Relaxed structures from a DFT study of GaSb (F-43m) with P on 3.12% of the Sb sites (5.5×10²⁰ cm⁻³); periodic array of neutral dopants, at the undoped r2SCAN+rVV10 lattice

They can include metastable forms, forms that only their symmetry keeps from distorting, and reference structures, such as a clean host or a free molecule. Many lattices were held, and may come from another functional.

A doped cell (32 Ga, 1 P and 31 Sb atoms), relaxed in r2SCAN on the undoped crystal's lattice:
64
Lattice="12.2093 0 0 0 12.2093 0 0 0 12.2093" pbc="T T T"
Ga 3.054 3.047 0
Ga 0.003 6.107 0.003
Ga 9.164 9.156 0
Ga 6.103 12.207 0.001
Sb 1.529 1.486 1.49
Sb 7.634 1.521 1.524
Sb 4.579 4.577 1.524
Sb 10.689 4.574 1.526
Sb 7.634 7.632 1.525
Sb 1.53 7.669 1.489
Sb 4.54 10.682 1.489
Sb 10.723 10.681 1.49
Ga 0.005 3.03 3.037
Ga 3.052 6.121 3.035
Ga 0.003 9.154 3.05
Ga 6.088 9.158 3.033
Ga 9.179 12.208 3.037
Ga 3.054 -0.001 3.052
Ga 6.11 3.051 3.054
Ga 9.16 6.101 3.054
Sb 4.582 1.522 4.581
Sb 10.689 1.521 4.583
Sb 1.528 4.577 4.58
Sb 7.635 4.576 4.581
Sb 4.58 7.631 4.58
Sb 10.687 7.631 4.581
Sb 1.528 10.681 4.581
Sb 7.634 10.682 4.579
Ga 3.055 3.032 6.124
Ga 9.16 3.049 6.108
Ga 0.002 6.119 6.125
Ga 6.109 6.102 6.107
Ga 3.056 9.156 6.111
Ga 9.178 9.159 6.125
Ga 0.003 12.206 6.113
Ga 6.092 12.205 6.126
Sb 7.636 1.519 7.636
Sb 4.58 4.575 7.636
Sb 10.69 4.573 7.637
Sb 7.634 7.631 7.635
Sb 1.531 1.486 7.67
Sb 1.529 7.665 7.669
Sb 4.544 10.682 7.671
Sb 10.728 10.677 7.672
Ga 0.004 3.041 9.16
Ga 6.092 3.03 9.16
Ga 3.056 6.107 9.159
Ga 9.18 6.119 9.159
Ga 6.104 9.155 9.16
Ga 9.169 12.206 9.158
Ga 0.125 9.27 9.28
Ga 2.938 12.089 9.277
Sb 4.543 1.487 10.685
Sb 10.724 1.484 10.688
Sb 1.527 4.577 10.683
Sb 7.633 4.577 10.683
Sb 4.541 7.669 10.685
Sb 10.724 7.665 10.685
P 1.528 10.684 10.683
Sb 7.635 10.683 10.683
Ga 2.932 9.279 12.088
Ga 0.122 12.087 12.095
Ga 9.177 3.033 12.208
Ga 6.09 6.123 12.207
